DFT results

| Formula | Symmetry | System | Theory | Theoretical electronic band gap [eV] | measured |
|---|---|---|---|---|---|
| rock-salt lanthanum monophosphide | - | - | HSEsol | 0.0 | - |
| HfMoP | P-62m, No. 189 | - | PBE | 0.0 | - |
| AgGaSeS | I2<sub>1</sub>2<sub>1</sub>2<sub>1</sub>, No. 24 | - | r2SCAN | 1.2 | AgGaSeS (alloy, I-42d): band gap 2.33 eV (nanostructure, UV-vis absorption edge extrapolation) |
| AgNbCl6 | - | sheet, on the lattice of NaNbCl6 | HSE06@PBE | 3.2 | - |
| ThTi2O6 | C2/c | +1% uniaxial strain along [010], other dimensions held | r2SCAN | 3.7 | - |
| KTiS2 | R-3m | +3% biaxial strain in the (11-20) plane, other dimensions held | PBE | 0.0 | - |
| TiCrN<sub>2</sub> | P4/mmm, No. 123 | under biaxial strain of -1.2% in the (110) plane | optB86b-vdW | 0.0 | - |
| lithium niobite | P6<sub>3</sub>/mmc, No. 194 | - | r2SCAN | 1.9 | - |
| BaCl2 | P-62m | - | PBE0@PBE | 6.6 | - |
| InGa<sub>3</sub>Se<sub>3</sub>S | P3m1, No. 156 | under biaxial strain of -1.6% in the (0001) plane | HSE06@PBE | 1.8 | - |
| zirconium titanate | P-4m2, No. 115 | - | r2SCAN | 2.8 | ZrTiO4 (alloy, Pbcn): band gap 3.65 eV (diffuse reflectance at room temperature) |
| gallium(III) phosphide | - | - | GW (G0W0@LDA) | 2.3 | band gap 2.26 eV (300 K) |